Simulation summary

zinc blende AlP (F4̄3m), +0.75% [001] uniaxial strain / GFN1-xTB (tight binding) / total energy per atom referenced to zero strain: 0.258 meV per atom / uniaxial stress (tension positive): 0.513 GPa
Li2TaNbO6 (R3) / DFT (LDA) / average volume per atom: 10.2 Å³ per atom
olivine FePO4 (Pnma) / PET-OMat-S (machine-learned potential) (remark: not the ground state) / average volume per atom: 11.4 Å³ per atom [experimental value: volume = 11.32 Å³/atom (diffraction)]
MgZnGeO₄ (Imma), [100] axis strained by +2%, remaining dimensions unchanged / DFT-PBEsol / mean nearest-neighbour distance: 1.948 Å / shortest O–neighbor distance in the first coordination shell: 1.872 Å / maximum first-shell O–neighbour separation r_max: 2.159 Å
NbSnSe4, sheet / DFT-PBE (remark: doubtful) / density of states within about 0.2 eV of the Fermi energy: 0.442 states/eV per atom
Sc₃AlN₄ (Cmmm), +2% [001] uniaxial strain / DFT (LDA) (remark: doubtful) / min. optical phonon freq. at Γ (imag. as negative): 130.0 cm^-1
Sc8InGaAl2N12 (P-1) / DFT-PBE (remark: doubtful) / mean high-frequency relative permittivity: 9.311 / isotropically averaged refractive index n(λ → ∞): 3.051
Si₂CGe (P3m1) / GFN1-xTB (tight binding) / average volume per atom: 16.6 Å³ per atom
TiSi₃O₈ (C2), cell parameters taken from Si₃GeO₈ / DFT-HSE06 / theoretical minimum vertical band gap: 6.316 eV
CuMnO₂ (P1̄) / vdW-DF-cx / net spin moment: 0.00 Bohr magnetons per atom
HfNb₂C₃ (C2/m) / DFT-PBEsol / density of states within about 0.4 eV of the Fermi energy: 0.320 states/eV per atom
WMo₃Se₅Te₃ (P3m1) / optB88-vdW (remark: doubtful: the gap is so narrow that the bands may be inverted) / me*: 0.76 m_e
TiFePtNi (Pmmm) / DFT-PBE / theoretical band-gap energy: 0.00 eV
In₃La₃TlGa₂ (P6̄) / DFT-PBE / ρ_calc: 7.439 g/cc / mean nearest-neighbour distance: 3.028 Å / unit-cell edge length a: 7.857 Å / c-axis lattice parameter: 4.614 Å / mean bond length between the In site and its 12 nearest neighbours: 3.361 Å
TiSiO₄ (F4̄3m), under 6 GPa pressure / DFT-PBEsol (remark: doubtful) / harmonic average of the effective mass of holes over crystal directions: 1.614 m_e
ScIn₂GaO₆ (R3), under biaxial strain of -2% in the (0001) plane / DFT (LDA) / average volume per atom: 11.2 Å³ per atom
Cu₃S₂Se (P6̄m2), under biaxial strain of -4.5% in the (0001) plane / DFT-PBEsol / theoretical band-gap energy: 0.00 eV
KSe (P6̄2m) / PET-OMat-S (machine-learned potential) / average volume per atom: 36.1 Å³ per atom
cubic Rb3Bi (Fm-3m), +0.75% uniaxial strain along [111] / PBE+D3 / total energy per atom referenced to zero strain: 0.145 meV per atom / uniaxial stress (tension positive): 0.147 GPa
Ga₂Al₂P₃As (Cm), +1% [001] uniaxial strain / DFT-PBE / theoretical minimum vertical band gap: 1.140 eV
GaAl6N7 (R3m), at 5 GPa / DFT-PBEsol / unit-cell edge length a: 3.083 Å / c-axis lattice parameter: 52.86 Å / ρ_calc: 3.774 g/cc / mean nearest-neighbour distance: 1.882 Å / shortest Al–neighbor distance in the first coordination shell: 1.871 Å / maximum first-shell Al–neighbour separation r_max: 1.886 Å
HfNi₂Si₂ (I4/mmm), -2% [001] uniaxial strain / RPBE / density of states within about 0.2 eV of the Fermi energy: 0.506 states/eV per atom / total energy per atom referenced to zero strain: 2.535 meV per atom / uniaxial stress (tension positive): -3.348 GPa
InGaNSb (P3m1), under biaxial strain of +2% in the (0001) plane / DFT-PBE / average volume per atom: 23.4 Å³ per atom
Pb₂SbBr (P4/mmm) / DFT-PBE / average volume per atom: 33.8 Å³ per atom